Computed values

Q: What does r²SCAN give for NbRuSi (P-6m2, No. 187)?
A: The electronic density of states near the Fermi level (within about 0.2 eV) is 0.493 states/eV per atom and the mean Fermi speed is 5.647 10⁵ m/s.

Q: What does PBEsol give for Y3LuB4 (Cm)?
A: The electronic density of states near the Fermi level (within about 0.4 eV) is 0.637 states/eV per atom.

Task: estimate the PBEsol result for Rb5CuSbAs (R3m, No. 160) (remark: doubtful).
Answer: direction-averaged optical dielectric constant 6.768 and isotropically averaged refractive index n(λ → ∞) 2.602

Q: What does LDA give for LaY2Cu (P4mm, No. 99)?
A: The theoretical bandgap is 0.0 eV.

Q: What does r2SCAN+rVV10 give for Bi4SeTe5 (R-3m, No. 166) (uniaxial strain ∥ [1-100]: +1.6%)?
A: The unit-cell parameter a is 4.395 angstrom, the lattice parameter c is 61.76 angstrom, the density is 7.560 g/cm³, the mean nearest-neighbour distance is 3.079 angstrom, the shortest Se nearest-neighbour distance is 3.104 angstrom and the longest Se–neighbour distance in the first coordination sphere is 3.116 angstrom.

Task: estimate the WC result for NbV2B6 (P6/mmm, No. 191).
Answer: V/N 8 Å3/atom

Task: estimate the PET-OMat-S (machine-learned potential) result for In7Sn2 (P-31m) (+1.6% biaxial strain in the (11-20) plane) (remark: without LO-TO splitting).
Answer: highest optical phonon frequency at Γ 87 cm-1

Task: estimate the PBEsol result for Sc2O (P-3m1, No. 164).
Answer: electronic density of states near the Fermi level (within about 0.2 eV) 0.873 states/eV per atom and mean Fermi speed 2.480 10⁵ m/s

Measurements on PbCl2 (Pnma) find a band gap of 4.86 eV (probably a direct gap, at an unstated temperature, from optical spectra, on microcrystals embedded in NaCl).
Task: estimate the DD-r2SCANH result for cotunnite (PbCl2) (at 4 GPa).
Answer: theoretical direct band gap 5.549 eV

Q: What does PET-OMat-S (machine-learned potential) give for CoNiCuIn (Pmmm, No. 47)?
A: The maximum zone-centre vibrational frequency of the computational cell is 260.1 cm-1.

Q: What does r2SCAN+rVV10 give for Cr6PdPtN2 (Fm-3m, No. 225) ([001]–[110] shear strain: +6.75%)?
A: The magnetic moment is 1.0 μB per atom.

Q: What does HSE06 give for Cu2SiTe2S (Cm, No. 8)?
A: The V/N is 23 Å3/atom.

Q: What does PBEsol give for Li3TaO4 (C2/m, No. 12) (-1% (001) biaxial strain)?
A: The strain energy per atom is 1.591 meV per atom and the average in-plane stress (tensile positive) is -2.365 GPa.

Task: estimate the HSE06 result for GeSi4C5 (P3m1, No. 156) (in the SnSi4C5 lattice).
Answer: theoretical direct band gap 3.858 eV

Task: estimate the PBEsol result for ZnIn2SiN4 (I-42m, No. 121) (remark: doubtful).
Answer: direction-averaged optical dielectric constant 6.692 and isotropically averaged refractive index n(λ → ∞) 2.587

Task: estimate the r²SCAN result for Cd3Nb2O8 (C2/m).
Answer: static dielectric constant κ 9

Task: estimate the PBEsol+DMFT result for Cr2Ga (I4/mmm, No. 139).
Answer: maximum long-time d-shell magnetic moment in the paramagnetic phase 0.270 μB, maximum equal-time d-shell moment 1.969 μB and quasiparticle mass enhancement 1.346

Q: What does HSE06 give for KInSe (Cmcm, No. 63) (in the KAuSe lattice)?
A: The lowest Γ-point phonon frequency excluding acoustic modes (imaginary reported as negative) is -82.62 cm-1.

In experiments on BaNbO3 (Pm-3m), the volume is 13.18 Å³/atom (diffraction).
Q: What does PBEsol give for cubic perovskite BaNbO3?
A: The V/N is 14 Å3/atom.

Q: What does rSCAN give for TiZn2Si (P4/mmm, No. 123) (-2% (001) biaxial strain)?
A: The electronic density of states near the Fermi level (within about 0.2 eV) is 0.302 states/eV per atom, the mean Fermi speed is 6.306 10⁵ m/s, the strain energy per atom is 10.72 meV per atom and the average in-plane stress (tensile positive) is -6.000 GPa.

Task: estimate the PBEsol result for SrHfF6 (Fm-3m, No. 225).
Answer: theoretical bandgap 7.4 eV

Task: estimate the LAK result for Si7C (P-4m2) (-0.8% biaxial strain in the (110) plane).
Answer: strain energy per atom 1.654 meV per atom and average in-plane stress (tensile positive) -1.863 GPa

Task: estimate the r2SCAN+D3(BJ)-ATM result for HgZn3SeTe3 (R3m, No. 160).
Answer: theoretical bandgap 0.3 eV

Q: What does DD-r2SCANH give for CaZnSbH (R-3m, No. 166)?
A: The theoretical bandgap is 1.1 eV.

Q: What does HSE12s give for paramontroseite VO2 (Pnma) (+2.4% biaxial strain in the (010) plane, other dimensions held)?
A: The magnetic moment is 0.3 μB per atom.

Q: What does HSE06 give for CaBi2O6 (P-31m, No. 162) (biaxially strained by +1% in the (0001) plane, cell otherwise fixed)?
A: The lowest Γ-point phonon frequency excluding acoustic modes (imaginary reported as negative) is 81.78 cm-1.

Q: What does PBEsol give for HfCoGa5 (P4/mmm, No. 123)?
A: The V/N is 15 Å3/atom.

Task: estimate the r²SCAN result for BaSbBiO6 (P312, No. 149).
Answer: density 6.250 g/cm³, mean nearest-neighbour distance 2.095 angstrom, unit-cell parameter a 5.469 angstrom, lattice parameter c 5.786 angstrom and ⟨d⟩ from the Sb site to its 6 NNs 2.002 angstrom

Task: estimate the r²SCAN result for Pb5Se4Te (R-3m, No. 166) (-2% (0001) biaxial strain).
Answer: theoretical direct band gap 0.659 eV

Task: estimate the HISS result for Zr2ZnAgIn2 (P-6m2).
Answer: theoretical bandgap 0.0 eV

Q: What does HSE06 give for RuCu3Al4 (P4/mmm, No. 123)?
A: The electronic density of states near the Fermi level (within about 0.2 eV) is 0.189 states/eV per atom.

Task: estimate the HISS result for SrFeCoSi2 (I-4m2, No. 119) (+0.75% (001) biaxial strain).
Answer: electronic density of states near the Fermi level (within about 0.2 eV) 0.257 states/eV per atom, strain energy per atom 1.707 meV per atom and average in-plane stress (tensile positive) 2.163 GPa